{"formula": "rutile MgF2", "sg": "P42/mnm", "case": "+3% biaxial strain in the (001) plane, other dimensions held", "xc": "PBE", "remark": "without LO-TO splitting", "maximum zone-center phonon frequency (no LO-TO splitting) [cm-1]": 450, "experiment": "unstrained MgF2 (P42/mnm): highest zone-centre phonon 515 cm⁻¹ (polarized Raman scattering at room temperature)"}
{"formula": "Ti5WC3", "sg": "Cm", "case": "+3.38% shear strain between [010] and [100]", "xc": "PET-MAD-S 1.6 (machine-learned potential)", "strain energy [meV atom⁻¹]": 5.139, "shear stress component [GPa]": 3.793}
{"formula": "GeSSe", "case": "nanosheet", "xc": "HSE06", "calculated smallest direct gap [eV]": 1.014}
{"formula": "MgSnSi2O7", "sg": "C2", "xc": "PBE", "ΔEf [eV/atom]": -2.45}
{"formula": "Pt5B4", "sg": "P6_3/mmc", "xc": "PET-OMat-S (machine-learned potential)", "arithmetic mean of the Voigt and Reuss shear moduli [GPa]": 36.87, "polycrystalline Young's modulus (Hill) [GPa]": 105.1, "single-crystal elastic constant C11 [GPa]": 325.8, "single-crystal elastic constant C12 [GPa]": 247.0, "single-crystal elastic constant C13 [GPa]": 225.9, "single-crystal elastic constant C33 [GPa]": 217.3}
{"formula": "GaTe", "case": "nanosheet", "xc": "LDA", "CBM depth below vacuum [eV]": 3.96}
{"formula": "Co2Cu2Al", "sg": "Imm2", "case": "-1.5% uniaxial strain along [100]", "xc": "WC", "net magnetization [Bohr magnetons per atom]": 0.49}
{"formula": "WGeSiO6", "sg": "P2", "case": "+1.6% biaxial strain in the (010) plane", "xc": "rev-vdW-DF2", "d_max from Si to its first coordination shell [Å]": 1.681, "out-of-plane strain normal to (010) [%]": -2.039}